First-principles data

sulvanite copper niobium sulfide
functional: GW (G₀W₀@PBE)
calculated minimum direct band gap: 2.866 eV

zirconium molybdenum oxide ZrMoO5 (space group Pm), +2% isotropic strain within the (010) plane
functional: DFT (PBE)
calculated minimum direct band gap: 1.518 eV

La2YLuO6 (space group P3m1)
functional: B3LYP
calculated minimum direct band gap: 5.540 eV

Sn2GeSi3N8 (space group Pm), -3% biaxial (001) strain at constant perpendicular cell length
functional: PBE0@PBE
calculated minimum direct band gap: 4.123 eV

sodium rubidium sulfide Na2RbS3 (space group Amm2)
functional: DFT (PBE)
calculated minimum direct band gap: 1.587 eV

indium aluminum nitride InAlN2 (space group P3m1), uniaxial [0001] strain of +0.5%
functional: DFT (PBE)
calculated minimum direct band gap: 0.522 eV
measured: Al0.5In0.5N (alloy, wurtzite, P63mc): optical gap = 2.56 eV (film, sputtered on sapphire, degenerate n-type 10^20-10^21 cm-3, Burstein-Moss shifted)

zinc-blende SiGe (space group F-43m)
functional: PBEsol0
calculated minimum direct band gap: 3.015 eV

Bi2Sb2Se3Te3 (space group Pm), -1.5% biaxial (001) strain at constant perpendicular cell length
functional: HSE06 hybrid DFT
calculated minimum direct band gap: 0.441 eV

WMo3SeTe7 (space group P3m1)
functional: rev-vdW-DF2
calculated minimum direct band gap: 0.640 eV

Al2AsP (space group R3m)
functional: HSE06 hybrid DFT
calculated minimum direct band gap: 3.013 eV

cubic strontium titanium trioxide (space group Pm-3m), uniaxial [111] strain of +2.4%
functional: DFT-LDA
calculated minimum direct band gap: 2.023 eV
measured: unstrained SrTiO3 (perovskite, Pm-3m): smallest direct gap = 3.75 eV (ellipsometry)

lanthanum scandium aluminum oxide LaScAl2O6 (space group P-3m1), +0.5% isotropic strain within the (10-10) plane
functional: PBE0
calculated minimum direct band gap: 6.057 eV